First-principles data

formula	symmetry	case	method	V/N [Å3/atom]	measured
Na2NiO2	Immm	+2% uniaxial strain along [100]	DFT (PBEsol)	12	unstrained Na2NiO2 (Cmc21): volume 11.84 Å³/atom (diffraction)